DFT-r2SCAN gives the Tl_In defect in tetragonal InMnTi2 (No. 123) (1/8 substitution) a length of lattice vector a of 3.071 Å, a unit-cell parameter c of 6.770 Å, a mean dopant–neighbour distance over the 12 closest atoms of 3.001 Å and an atomic volume change ΔΩ/Ω0 of 0.273 %.

DFT-r2SCAN predicts that the Au_Mg defect in trigonal MgCaS2O8 (No. 164) (1/6 substitution) has a length of lattice vector a of 5.100 Å, a unit-cell parameter c of 6.739 Å, a mean dopant–neighbour distance over the 6 closest atoms of 2.286 Å and an atomic volume change ΔΩ/Ω0 of 2.419 %.

r2SCAN+D3(BJ) predicts that the Bi_Se defect (3-fold site) in orthorhombic ScSe5 (No. 63) (1/30 substitution) has a length of lattice vector a of 3.728 Å, a unit cell dimension b of 13.97 Å, a unit-cell parameter c of 12.42 Å, a mean nearest-neighbor distance dNN of the dopant site of 2.676 Å and an atomic volume change ΔΩ/Ω0 of 5.045 %.

DFT-HSE06 predicts that Al substituting for Fe in Na2FeSe2 (Ibam) (1 in 6) (remark: not the ground state) has a length of lattice vector a of 6.725 Å, a unit cell dimension b of 11.85 Å, a unit-cell parameter c of 5.983 Å, a mean dopant–neighbour distance over the 4 closest atoms of 2.384 Å and an atomic volume change ΔΩ/Ω0 of 2.251 %.

DFT-r2SCAN gives P substituting for Ge (next to 3 Si and 1 Sn) in SnGe2Si5 (Pm) (1 in 8) a length of lattice vector a of 6.879 Å, a unit cell dimension b of 3.972 Å, a unit-cell parameter c of 6.883 Å, a mean dopant–neighbour distance over the 4 closest atoms of 2.413 Å and an atomic volume change ΔΩ/Ω0 of -0.821 %.

DFT-PBEsol gives triclinic Pt7Nb (No. 2) a length of lattice vector a of 3.904 Å, a unit cell dimension b of 4.827 Å, a unit-cell parameter c of 7.370 Å, a density of 19.91 g/cc, an average nearest-neighbor distance of 2.744 Å and a mean separation ⟨d⟩ between niobium and its 12 closest neighbors of 2.765 Å.

DFT-r2SCAN predicts that tetragonal AuFrCl3 (No. 139) has a length of lattice vector a of 7.575 Å and a unit-cell parameter c of 11.05 Å.

rVV10 gives orthorhombic ordered GaTe0.25Se0.75 (No. 31) a length of lattice vector a of 3.932 Å, a unit cell dimension b of 16.40 Å and a unit-cell parameter c of 6.788 Å.

DFT-r2SCAN gives hexagonal Zr2S (No. 194) a length of lattice vector a of 3.446 Å and a unit-cell parameter c of 11.92 Å.

r2SCAN+rVV10 predicts that the Na_Sn defect (3-fold site) in monoclinic Sn3O4 (No. 14) (1/12 substitution) has a length of lattice vector a of 7.846 Å, a unit cell dimension b of 4.841 Å, a unit-cell parameter c of 5.825 Å, a mean dopant–neighbour distance over the 3 closest atoms of 2.204 Å and an atomic volume change ΔΩ/Ω0 of -2.380 %.

DFT-r2SCAN gives the In_Ge defect in tetragonal PtMn2Ge (No. 123) (1/8 substitution) a length of lattice vector a of 3.952 Å, a unit-cell parameter c of 3.868 Å, a mean dopant–neighbour distance over the 12 closest atoms of 2.832 Å and an atomic volume change ΔΩ/Ω0 of 1.107 %.

DFT-r2SCAN gives the Ge_Si defect (next to 8 Nb and 2 Si) in monoclinic Nb4TaSi3 (No. 15) (1/12 substitution) a length of lattice vector a of 11.25 Å, a unit cell dimension b of 10.03 Å, a unit-cell parameter c of 5.105 Å, a mean dopant–neighbour distance over the 10 closest atoms of 2.664 Å and an atomic volume change ΔΩ/Ω0 of 0.427 %.

DFT-r2SCAN gives the Ge_Ga defect in cubic GaCo2Fe (No. 225) (1/8 substitution) a length of lattice vector a of 5.672 Å, a mean dopant–neighbour distance over the 8 closest atoms of 2.439 Å and an atomic volume change ΔΩ/Ω0 of 0.039 %.

DFT-r2SCAN gives S substituting for As in In3P2As (Pmm2) (1 in 4) a length of lattice vector a of 4.211 Å, a unit cell dimension b of 12.75 Å, a unit-cell parameter c of 5.981 Å, a mean dopant–neighbour distance over the 4 closest atoms of 2.648 Å and an atomic volume change ΔΩ/Ω0 of 0.567 %.

DFT-r2SCAN predicts that PbSe2 (I4/mcm) has a length of lattice vector a of 6.474 Å and a unit-cell parameter c of 7.812 Å. Measurements on PbSe2 (I4/mcm) find a = 6.427, c = 7.703 Å (powder X-ray diffraction).

DFT-r2SCAN gives rhombohedral ordered Sn0.125Ge0.75Si0.125 (No. 160) a length of lattice vector a of 4.077 Å and a unit-cell parameter c of 39.96 Å.

DFT-HSE06 predicts that orthorhombic ordered Hg0.25Zn0.75Se (No. 31) has a length of lattice vector a of 8.213 Å, a unit cell dimension b of 7.107 Å and a unit-cell parameter c of 6.741 Å.

DFT-PBEsol gives the Mo_Ir defect (site 1 of 2) in tetragonal Ir3Fe (No. 123) (1/24 substitution) a length of lattice vector a of 3.765 Å, a unit-cell parameter c of 3.773 Å, a mean dopant–neighbour distance over the 12 closest atoms of 2.661 Å and an atomic volume change ΔΩ/Ω0 of 0.050 %.

DFT-r2SCAN gives Ga substituting for Zn (next to 3 In and 6 La) in LaZnIn (P31m) (1 in 9) a length of lattice vector a of 7.592 Å, a unit-cell parameter c of 4.542 Å, a mean dopant–neighbour distance over the 9 closest atoms of 3.126 Å and an atomic volume change ΔΩ/Ω0 of 0.453 %.

DFT-r2SCAN predicts that Si substituting for In in Fe7InN2 (Fm-3m) (1 in 4) has a length of lattice vector a of 7.654 Å, a mean dopant–neighbour distance over the 12 closest atoms of 2.636 Å and an atomic volume change ΔΩ/Ω0 of -1.413 %.

DFT-r2SCAN gives tetragonal Ga3IrLa (No. 107) a length of lattice vector a of 4.332 Å, a unit-cell parameter c of 10.59 Å, a density of 9.031 g/cc, an average nearest-neighbor distance of 2.620 Å and a separation of the closest pair of atoms of 2.438 Å.

DFT-r2SCAN gives rhombohedral Bi6AuPd (No. 148) a length of lattice vector a of 7.042 Å and a unit-cell parameter c of 15.83 Å.

DFT-r2SCAN gives Ti3TaRu3Co (P4mm) a length of lattice vector a of 3.069 Å and a unit-cell parameter c of 12.30 Å.

DFT-r2SCAN predicts that Rb2NaMnO4 (P21/m) has a length of lattice vector a of 5.898 Å, a unit cell dimension b of 5.961 Å and a unit-cell parameter c of 7.869 Å. Experimentally, it has a = 5.908, b = 5.982, c = 7.95 Å (on the paper's own axes).

DFT-r2SCAN gives MgIn5Se8 (I-4m2) a length of lattice vector a of 8.095 Å and a unit-cell parameter c of 11.45 Å.

DFT-r2SCAN predicts that orthorhombic RbFrSb3 (No. 69) has a length of lattice vector a of 9.582 Å, a unit cell dimension b of 11.28 Å and a unit-cell parameter c of 17.85 Å.

HSE06+D3 gives rhombohedral Hf3S5Te (No. 146) a length of lattice vector a of 6.352 Å, a unit-cell parameter c of 19.00 Å, a density of 6.176 g/cc, an average nearest-neighbor distance of 2.567 Å and a mean separation ⟨d⟩ between hafnium and its 6 closest neighbors of 2.589 Å.

DFT-HSE06 gives the Pd_Si defect in tetragonal HfSiO4 (No. 141) (1/8 substitution) a length of lattice vector a of 6.596 Å, a unit-cell parameter c of 6.063 Å, a mean dopant–neighbour distance over the 4 closest atoms of 1.857 Å and an atomic volume change ΔΩ/Ω0 of 1.884 %.

DFT-r2SCAN gives the Pb_Ga defect (site 1 of 5) in triclinic Ga5In3P2As6 (No. 1) (1/10 substitution) a length of lattice vector a of 4.119 Å, a unit cell dimension b of 9.249 Å, a unit-cell parameter c of 10.91 Å, a mean dopant–neighbour distance over the 4 closest atoms of 2.766 Å and an atomic volume change ΔΩ/Ω0 of 2.850 %.

DFT-r2SCAN predicts that an ultrathin sheet of PtSSe has a length of lattice vector a of 3.620 Å and a z_max − z_min of the atomic positions of 2.562 Å.

DFT-r2SCAN gives the Co_Pd defect in tetragonal CuPdPtFe (No. 119) (1/8 substitution) a length of lattice vector a of 3.944 Å, a unit-cell parameter c of 6.927 Å, a mean dopant–neighbour distance over the 12 closest atoms of 2.637 Å and an atomic volume change ΔΩ/Ω0 of -0.863 %.

DFT-r2SCAN predicts that the Ga_Ge defect in Heusler Co2FeGe (1/8 substitution) has a length of lattice vector a of 5.697 Å, a mean dopant–neighbour distance over the 8 closest atoms of 2.484 Å and an atomic volume change ΔΩ/Ω0 of -0.330 %.